PBE0 gives Zn2Cd2S2SeTe in No. 42 a median photon energy hν for optical transitions of 6.954 eV.

evGW0@PBEsol gives Ba2BiTaO6 in C2/m (+0.75% uniaxial strain along [001]) a calculated band gap E_g of 3.56 eV. Measurements on Ba2BiTaO6 (R-3) find a band gap of 3.2 eV (film, 40 nm, optical absorption).

HSE06 predicts that Al3N2As in No. 155 has a calculated band gap E_g of 2.62 eV.

HSE06+D3(BJ) predicts that MgSnZn2O4 in Imm2 has a calculated smallest valence-to-conduction band gap at the same k-point of 2.721 eV.

PBEsol gives Hf6SnBi2 in No. 190 an atomic volume of 22.3 Å^3/atom.

MACE-MPA-0 (machine-learned potential) predicts that SrPt4Bi6 in No. 15 has a lowest optical-branch frequency at the BZ center (negative for an imaginary mode) of 20.43 cm-1.

PBEsol predicts that Ba3Sr3Ir3Al2Ga in No. 8 (+1.6% uniaxial strain along [010]) has a N(E) within ~0.4 eV of E_F of 0.830 states/eV per atom, a ΔE vs. the undeformed cell of 0.512 meV/atom and a uniaxial tensile stress (negative in compression) of 0.390 GPa.

MACE-MPA-0 (machine-learned potential) predicts that Ce2RhGe in No. 11 has a modulus of rigidity (Hill average) of 19.12 GPa, a Young's modulus (Voigt–Reuss–Hill average) of 52.50 GPa, a Poisson's ratio (Hill) of 0.373, a v_L (polycrystal) of 3.421 km/s, a polycrystalline transverse sound velocity of 1.540 km/s and a Debye temperature from elastic constants of 180.6 K.

rev-vdW-DF2 gives Ti3Ni2Ga3 in No. 189 (on the lattice of Ti3Ru2Ga3) a calculated band gap E_g of 0.00 eV.

PET-OMat-S (machine-learned potential) predicts that SiNiGe in No. 62 has a bulk modulus of 110 GPa.

r2SCAN gives Li4Co7O16 in No. 4 an E_f of -1.36 eV/atom.

WC gives K2Au2SnTe4 in No. 21 (remark: doubtful: it includes the strain energy of another functional's geometry) an E_f of -0.31 eV/atom.